DFT-r2SCAN predicts that Hf₂MoPt [Fm-3m] has a bulk modulus of 193 GPa. PET-OMat-S (machine-learned potential) predicts that Ni₂B [C2/m] has a bulk modulus of 234 GPa. Measurements on Ni2B (I4/mcm) find a bulk modulus of 236.8 GPa (powder, high-pressure X-ray diffraction). DFT-PBEsol predicts that KLiBe₂Sb₂ [P-3m1] has a bulk modulus of 39 GPa. DFT-HSE06 predicts that ZrSn2O6 [P-31m] has a bulk modulus of 207 GPa. DFT-PBEsol predicts that Co₂AgSn₄ [R-3m] has a bulk modulus of 104 GPa. DFT-PBEsol gives Y₃Lu₃WO₁₂ [R3] a bulk modulus of 157 GPa. rVV10 gives Sb₂Se₂BrCl [Cm] a bulk modulus of 27 GPa. DFT-PBEsol gives Na₄BaP₂ [R-3m] a bulk modulus of 31 GPa. PET-OMat-S (machine-learned potential) predicts that MoNiSn [P6₃/mmc] has a bulk modulus of 162 GPa. DFT-PBEsol gives La₂Ag₃Ga [Cm] a bulk modulus of 70 GPa. PET-OMat-S (machine-learned potential) gives NiPt₂B₃ [C2/m] a bulk modulus of 182 GPa. DFT-PBEsol predicts that Sn₃GeSi₆ [R3m] has a bulk modulus of 67 GPa. DFT-PBEsol predicts that AlGaV₂O₈ [C2/m] has a bulk modulus of 108 GPa. AM05 predicts that ScRhAu₂ [P4/mmm] has a bulk modulus of 178 GPa. Stillinger-Weber (force field) gives Cd3ZnSeTe3 [Pmm2] a bulk modulus of 47 GPa. BEEF-vdW gives YTa₂Rh₃ [P4/mmm] a bulk modulus of 144 GPa. DFT-PBEsol gives CoAl₄ [R-3m] a bulk modulus of 104 GPa. HSE12s gives ScAuAg [I4mm] a bulk modulus of 107 GPa. MACE-MPA-0 (machine-learned potential) predicts that Na2AgScCl6 [R-3] has a bulk modulus of 27 GPa. PET-MAD-S 1.6 (machine-learned potential) gives NaGaSi [P6₃/mmc] a bulk modulus of 41 GPa. DFT-PBEsol gives δ′-NbN [P6₃/mmc] (at 5 GPa) a bulk modulus of 364 GPa. When NbN (hexagonal epsilon, P63/mmc) at ambient pressure is measured, the bulk modulus is 373 GPa (ceramic, 300 K, ultrasonic measurements). DFT-PBEsol predicts that Hf₄Nb₄Ni₃Pd [I4mm] has a bulk modulus of 159 GPa. DFT-PBEsol gives LaIrSiN [P4/nmm] a bulk modulus of 175 GPa. DFT-PBEsol gives AgPdIn₂Bi₂ [F222] a bulk modulus of 76 GPa.